r2SCAN meta-GGA predicts that KCoF3 (P4/mmm) (at 6 GPa) (remark: doubtful: the run may have ended in a false, metastable or unconverged electronic or spin state) has an average DOS within approximately ±0.4 eV of the Fermi level of 0.671 states/eV per atom and a maximum local spin moment of 2.720 Bohr magnetons. As measured, KCoF3 (P4/mmm) at ambient pressure has an ordered moment of 3.33 μB (powder, for Co, neutron diffraction).

DFT (PBEsol) predicts that Bi2 K3 O9 Ta1 (P4/mmm) (remark: doubtful) has an average DOS within approximately ±0.4 eV of the Fermi level of 0.175 states/eV per atom.

DFT (PBE) predicts that Mo1 Se4 Ta1 (P-3m1) (-1.5% (0001) biaxial strain) has an average DOS within approximately ±0.4 eV of the Fermi level of 0.360 states/eV per atom.

optB88-vdW gives W2Mo2SeTe7 (Pm) (+2% biaxial strain in the (001) plane) an average DOS within approximately ±0.4 eV of the Fermi level of 0.364 states/eV per atom.

r²SCAN+D3(BJ) gives B2NP (P3m1) an average DOS within approximately ±0.4 eV of the Fermi level of 0.166 states/eV per atom.

DFT (PBE) gives Mg2Cu (P6222) (+2% uniaxial strain along [1-100]) an average DOS within approximately ±0.4 eV of the Fermi level of 0.319 states/eV per atom.

PBE+D3(BJ) predicts that Ag1 O1 S1 Sb1 (P3m1) has an average DOS within approximately ±0.4 eV of the Fermi level of 0.267 states/eV per atom.

DFT (PBE) gives In (I4/mmm) (remark: doubtful: the k-mesh, or the interpolation on it, may be too coarse) an average DOS within approximately ±0.4 eV of the Fermi level of 0.527 states/eV per atom.

LAK gives Ge1 Ir1 Mo1 Si1 (Pmm2) (under an applied pressure of 3 GPa) an average DOS within approximately ±0.4 eV of the Fermi level of 0.482 states/eV per atom.

DFT (PBE) predicts that Ag9 Au1 In2 (Cmmm) (+1.6% [100] uniaxial strain) has an average DOS within approximately ±0.4 eV of the Fermi level of 0.294 states/eV per atom.

DFT-LDA predicts that YScPt2Ga10 (Pmmm) has an average DOS within approximately ±0.4 eV of the Fermi level of 0.340 states/eV per atom.

DFT (PBEsol) predicts that La3Ni2 (R-3) has an average DOS within approximately ±0.4 eV of the Fermi level of 1.055 states/eV per atom.

DFT (PBE) gives TaWO4 (P-421m) an average DOS within approximately ±0.4 eV of the Fermi level of 0.372 states/eV per atom.

DFT (PBE) gives ordered Zr0.5Hf0.5GeS4 (Immm) an average DOS within approximately ±0.4 eV of the Fermi level of 0.205 states/eV per atom.

r2SCAN meta-GGA predicts that Mn2 Ti1 (P63/mmc) has an average DOS within approximately ±0.4 eV of the Fermi level of 1.206 states/eV per atom.

DFT (PBE) predicts that Co11 Pd3 (P3m1) (+2.4% (0001) biaxial strain) has an average DOS within approximately ±0.4 eV of the Fermi level of 0.987 states/eV per atom, an electron spin polarization in an energy window around EF of -63.21 % and a maximum local spin moment of 1.791 Bohr magnetons.

TPSS gives Co1 Ni3 Pt4 Si8 (Pm) (+2.4% [001] uniaxial strain) an average DOS within approximately ±0.4 eV of the Fermi level of 0.288 states/eV per atom.

DFT (PBEsol) predicts that O4 Ti1 V1 (Pc) (-1.5% [010] uniaxial strain) has an average DOS within approximately ±0.4 eV of the Fermi level of 0.377 states/eV per atom, an electron spin polarization in an energy window around EF of 82.71 %, a maximum local spin moment of 0.714 Bohr magnetons, an E_strained − E_unstrained of 0.976 meV/atom and an applied uniaxial stress (σ > 0 for tension) of -2.031 GPa.

r²SCAN+D4 predicts that Au4 Rb1 Tl6 (P-6m2) (remark: doubtful) has an average DOS within approximately ±0.4 eV of the Fermi level of 0.361 states/eV per atom.

DFT (PBE) predicts that Al3 C4 Zr2 (P63/mmc) (+2% [11-20] uniaxial strain) has an average DOS within approximately ±0.4 eV of the Fermi level of 0.116 states/eV per atom, an E_strained − E_unstrained of 5.006 meV/atom and an applied uniaxial stress (σ > 0 for tension) of 6.727 GPa.

DFT (PBEsol) gives V2MoS6 (P42/mnm) (at 10 GPa) an average DOS within approximately ±0.4 eV of the Fermi level of 0.615 states/eV per atom.

DFT-LDA gives TiMoS2Se2 (P3m1) (+1.5% uniaxial strain along [11-20]) (remark: doubtful: the average over energy may be far from the value at the Fermi level itself, and can even change the other way) an average DOS within approximately ±0.4 eV of the Fermi level of 0.297 states/eV per atom.

DFT (PBE) gives ordered AgIn0.5Ga0.5Te2 (Ama2) (biaxially strained by +2% in the (001) plane, cell otherwise fixed) an average DOS within approximately ±0.4 eV of the Fermi level of 0.214 states/eV per atom, an E_strained − E_unstrained of 6.145 meV/atom and an avg. in-plane stress (+ = tension) of 1.419 GPa.

TPSS gives Mo1 Ta1 (I41/amd) an average DOS within approximately ±0.4 eV of the Fermi level of 0.829 states/eV per atom.

DFT (PBEsol) predicts that mu-Nb6Co7 (R-3m) has an average DOS within approximately ±0.4 eV of the Fermi level of 1.264 states/eV per atom, an electron spin polarization in an energy window around EF of -2.26 % and a maximum local spin moment of 0.603 Bohr magnetons.

DFT (PBEsol) gives Nb1 O8 Ti1 V2 (Cmm2) an average DOS within approximately ±0.4 eV of the Fermi level of 0.386 states/eV per atom, an electron spin polarization in an energy window around EF of 82.35 % and a maximum local spin moment of 1.056 Bohr magnetons.

TPSS predicts that ordered W0.375Mo0.625N (Cm) has an average DOS within approximately ±0.4 eV of the Fermi level of 0.363 states/eV per atom.

PBE+D3(BJ) predicts that Hf1 Mo1 Se4 (P-3m1) (-0.75% (0001) biaxial strain) has an average DOS within approximately ±0.4 eV of the Fermi level of 0.201 states/eV per atom, an E_strained − E_unstrained of 1.606 meV/atom and an avg. in-plane stress (+ = tension) of -1.427 GPa.

PW91 predicts that Fe3GaB (Pm-3m) (spins alternating (111) planes) has an average DOS within approximately ±0.4 eV of the Fermi level of 0.937 states/eV per atom, a maximum local spin moment of 1.797 Bohr magnetons and an energy relative to the ferromagnetically initialized state of 40.51 meV per Fe atom.

r²SCAN+rVV10 gives Al6 Co2 Rh1 Ru3 (Cmmm) (-0.8% (001) biaxial strain) an average DOS within approximately ±0.4 eV of the Fermi level of 0.507 states/eV per atom.

rSCAN predicts that Au5CuSn6 (P-3m1) (+1.6% biaxial strain in the (0001) plane) has an average DOS within approximately ±0.4 eV of the Fermi level of 0.327 states/eV per atom.

DFT (PBE) predicts that Fe3PtPdNi (Amm2) (+0.8% uniaxial strain along [100]) has an average DOS within approximately ±0.4 eV of the Fermi level of 0.796 states/eV per atom, an electron spin polarization in an energy window around EF of -53.40 %, a maximum local spin moment of 2.925 Bohr magnetons, an E_strained − E_unstrained of 0.572 meV/atom and an applied uniaxial stress (σ > 0 for tension) of 1.931 GPa.